Calculated properties

compound  space group  system  method  remark  result  lab value
SnPtS4  C2/m, #12  +1.5% biaxial strain in the (001) plane  optB88-vdW  -  ΔE vs. the undeformed cell 3.081 meV per atom; average in-plane stress (σxx + σyy)/2 (tensile > 0) 1.478 GPa  -
In2AlN3  C2/m, #12  -  r²SCAN  -  atomic volume 11.4 Å3/atom  -
RuCoCl6  -  sheet  AM05  -  total magnetic moment per atom 0.09 μB/atom  -
YMn3Si2  P6/mmm, #191  -  GGA-PBE  -  enthalpy of formation -0.35 eV atom⁻¹  -
SrSnZr2O6  P4/mmm, #123  at 4 GPa  GGA-PBEsol  -  atomic volume 13.7 Å3/atom  -
Ge7Sn5  R3, #146  -  GFN1-xTB (tight binding)  -  min. optical phonon freq. at Γ (imag. as negative) 39.22 cm⁻¹  -
PtCo3GeSi3  Pm, #6  -  GGA-PBEsol  -  Fermi-level density of states 0.326 states/eV per atom  -
SnSe  -  sheet, -1% biaxial strain in its plane  GGA-PBEsol  doubtful: the k-points may have missed a band edge, or a crossing of bands  VBM depth below vacuum 4.08 eV  -
Pb3HgSeTe3  R3m, #160  -  GGA-PBEsol  doubtful  effective mass of electrons 0.45 m0  -
TiO2  Pnma  -  HSE  -  calculated min. direct gap 4.911 eV  TiO2 (anatase, I41/amd): smallest direct gap = 3.98 eV (experiment quoted from earlier work)
Mg2SnGeN4  Pc, #7  +1.5% biaxial strain in the (100) plane  GGA-PBE  -  effective mass of electrons 0.18 m0  -
CdSn5O6  Pmm2  -3% biaxial strain in the (001) plane  DFT-LDA  -  atomic volume 15.9 Å3/atom  -
dhcp Al  P63/mmc  -  LDA (VWN)  doubtful  average vF 13.10 10⁵ m/s  -
ferrous telluride  -  sheet  GGA-PBEsol  -  highest spin magnetic moment among all atomic sites 2.304 μB  -
BaAlBO3F2  P-62c, #190  +1.5% uniaxial strain along [0001]  r²SCAN  -  average Poisson strain -0.244 %  -
GaAlBi2  P3m1, #156  -3% uniaxial strain along [0001]  GGA-PBEsol  -  average Poisson strain 0.675 %  -